{"compound": "Ni3Zn4", "space_group": "P63/m, hexagonal", "method": "DFT (r2SCAN)", "volume [Å³ per atom]": 11.9}
{"compound": "Ac2HgZn", "space_group": "Fm-3m, cubic", "method": "DFT (r2SCAN)", "remark": "the magnetic order is undecided", "net magnetic moment [μB per atom]": 0.04}
{"compound": "Hf2Ta2Rh", "space_group": "I4/mmm", "system": "(110) surface", "method": "DFT (r2SCAN)", "surface energy [J/m²]": 2.21}
{"compound": "(130) Mg2ZnO3 surface", "space_group": "Immm, orthorhombic", "method": "DFT (r2SCAN)", "surface energy [J/m²]": 0.99}
{"compound": "Lu3SeS2", "space_group": "P-3m1, trigonal", "method": "r2SCAN+rVV10", "net magnetic moment [μB per atom]": 0.00}
{"compound": "CaPrAlO4", "space_group": "Cmcm", "method": "DFT (r2SCAN)", "volume [Å³ per atom]": 11.9}
{"compound": "CaMn2Ge2", "space_group": "I4/mmm, tetragonal", "method": "DFT (r2SCAN)", "volume [Å³ per atom]": 18.9, "measured": "volume = 18.92 Å³/atom (diffraction)"}
{"compound": "Ba2ZnGe2O7", "space_group": "P-421m", "system": "(101) surface", "method": "DFT (r2SCAN)", "remark": "with the H2O split", "adsorption energy of H2O on a metal or metalloid ion [eV]": -1.12, "adsorption energy of H2O on a metal or metalloid ion less that of NH3 [eV]": -0.03}
{"compound": "(130) La3Ni3Ga surface", "space_group": "Cmcm, orthorhombic", "system": "non-spin-polarized", "method": "DFT (r2SCAN)", "surface energy [J/m²]": 0.92}
{"compound": "Lu15ScZr16O56", "space_group": "C2", "method": "DFT (r2SCAN)", "formation energy [eV per atom]": -3.67}
{"compound": "CdSeO3", "space_group": "Pnma, orthorhombic", "method": "the study of doping limits (r2SCAN+rVV10, against HSE06's band edges)", "n-type doping limit below the conduction-band bottom [eV]": 1.31, "p-type doping limit above the valence-band top [eV]": 0.77}
{"compound": "CdIn2SnO6", "space_group": "R3, rhombohedral", "method": "DFT (r2SCAN)", "density [g/cm³]": 7.19, "energy above competing phases [meV/atom]": 22, "cohesive energy [eV/atom]": 4.32}
{"compound": "Mo3Ni3N", "space_group": "Fd-3m", "method": "r2SCAN+rVV10", "volume [Å³ per atom]": 11.6}
{"compound": "CdGaSbTe", "space_group": "R3m, rhombohedral", "method": "hybrid DFT (HSE06)", "theoretical least direct gap [eV]": 0.69, "theoretical band gap with spin-orbit coupling [eV]": 0.42}
{"compound": "CdInSbTe", "space_group": "R3m", "system": "(10-14) surface", "method": "DFT (r2SCAN)", "surface energy [J/m²]": 0.46}
{"compound": "Zn5Se4S", "space_group": "I-4, tetragonal", "system": "neutral missing zinc atom (v_Zn), at the Zn-rich extreme", "method": "DFT (r2SCAN)", "formation energy [eV]": 3.81}